DFT results

CuGa4AlTe8 (P-42m) (+3% uniaxial strain along [001], other dimensions held) was studied in TASK, where its computed band gap equals 0.8 eV. Mg2Hg2S3Te (R3m) was studied in HSE06 hybrid DFT, where its computed band gap equals 0.6 eV. Within HSE06 hybrid DFT, Zn$_{3}$HgBeS$_{5}$ (Imm2) is found to have a computed band gap of 2.6 eV. Within DFT (PBEsol), FeNiLa$_{2}$Si$_{4}$ (Amm2) is found to have a computed band gap of 0.0 eV. Sn$_{4}$Cu$_{2}$Ag (R$\bar{3}$m) was studied in HSE06 hybrid DFT, where its computed band gap equals 0.0 eV. Within HSE06 hybrid DFT, anti-Ruddlesden–Popper Bi$_{2}$Ca$_{4}$O (biaxially strained by +4.5% in the (100) plane, cell otherwise fixed) is found to have a computed band gap of 1.3 eV. CaIrGaSn (Cmc21) (at 1.5 GPa) was studied in r²SCAN+SOC, where its computed band gap equals 0.0 eV. Al$_{4}$Ru$_{5}$Ti (P4/mmm) was studied in r2SCAN meta-GGA, where its computed band gap equals 0.0 eV. Al$_{3}$GaSc$_{3}$N$_{7}$ (R3m) (uniaxial [1$\bar{1}$00] strain of +1%) was studied in rSCAN, where its computed band gap equals 1.4 eV. Pd$_{8}$Se$_{7}$S (P1) (P = 3 GPa) was studied in DFT (PBEsol), where its computed band gap equals 0.0 eV. Within r2SCAN meta-GGA, FeHfSi (P4/nmm) is found to have a computed band gap of 0.0 eV. InAu$_{2}$Mg (Fm$\bar{3}$m) was studied in r2SCAN meta-GGA, where its computed band gap equals 0.0 eV. Within OFR2, PtVMoSe6 (Cm) is found to have a computed band gap of 0.0 eV. Within DFT (PBEsol), AlPd$_{3}$ (I4/mmm) is found to have a computed band gap of 0.0 eV. MnAgO$_{2}$ (P$\bar{1}$) was studied in HSE06 hybrid DFT, where its computed band gap equals 2.1 eV. As measured, MnAgO2 (C2/m) has a band gap of 1.43 eV (powder, indirect optical transition). Within DFT (PBEsol), wurtzite-derived Mg$_{2}$PN$_{3}$ (uniaxial [001] strain of -0.75%) is found to have a computed band gap of 3.6 eV. Experimentally, unstrained Mg2PN3 (Cmc21) has a band gap of 5.0 eV (powder, diffuse reflectance). Within r2SCAN meta-GGA, scheelite-type ScVO4 (I41/a) (+1% biaxial strain in the (001) plane, other dimensions held) is found to have a computed band gap of 2.7 eV. Experimentally, unstrained ScVO4 (I41/amd) has an optical gap of 3.49 eV (77 K, lowest band of the luminescence excitation spectrum). Within GW (G0W0 from HSE06), Ga$_{2}$In$_{4}$P$_{5}$As (P3m1) (+4.5% [1$\bar{1}$00] uniaxial strain, lateral dimensions fixed) is found to have a computed band gap of 0.8 eV. BiAuS$_{2}$ (R$\bar{3}$m) was studied in PBEsol+D3, where its computed band gap equals 0.0 eV. Within revM06, In$_{2}$Ge$_{2}$O$_{7}$ (Fd$\bar{3}$m) (uniaxial [110] strain of +2.4%) is found to have a computed band gap of 5.2 eV. Measurements on unstrained In2Ge2O7 (C2/m) find a band gap of 4.43 eV. Cu$_{2}$AgS$_{2}$O$_{10}$ (C2/m) (P = 7.5 GPa) was studied in N12, where its computed band gap equals 0.0 eV. C26H12Cl4GaS14 (P21/m) was studied in HSE06+D3(BJ), where its computed band gap equals 0.0 eV. Within DFT-LDA, YVIr2Sb2 (Pmn21) is found to have a computed band gap of 0.3 eV. V$_{2}$Zn$_{3}$O$_{8}$ (C2/m) was studied in HSE06 hybrid DFT, where its computed band gap equals 4.4 eV. Experiment gives V2Zn3O8 (Cmce) a band gap of 2.96 eV (powder, UV-vis absorption edge with integrating sphere). Within r²SCAN+rVV10, Mo$_{2}$WS$_{2}$Se$_{2}$Te$_{2}$ (P3m1) is found to have a computed band gap of 0.0 eV. Within DFT (PBEsol), In$_{2}$BaTe$_{4}$ (I422) is found to have a computed band gap of 0.7 eV. In$_{2}$Ni$_{2}$Sr (C2/m) was studied in LDA+U, where its computed band gap equals 0.0 eV. Within B1WC, Ca4Hf3O10 (I4/mmm) is found to have a computed band gap of 4.9 eV. Within r²SCAN-L, CoRuSi (P4/nmm) ((001) biaxial strain, ε = +3%) is found to have a computed band gap of 0.0 eV. Within LAK, WZr$_{2}$Si$_{2}$ (P4/mbm) ((001) biaxial strain, ε = +2.4%) is found to have a computed band gap of 0.0 eV. Within GW (G0W0 from r²SCAN), ZrBaO$_{3}$ (I4/mcm) is found to have a computed band gap of 5.0 eV. In the lab, ZrBaO3 (cubic perovskite, Pm-3m) shows a band gap of 5.3 eV. Within BEEF-vdW, IrSi (P2$_{1}$/c) ((001) biaxial strain, ε = +2.4%) is found to have a computed band gap of 0.0 eV.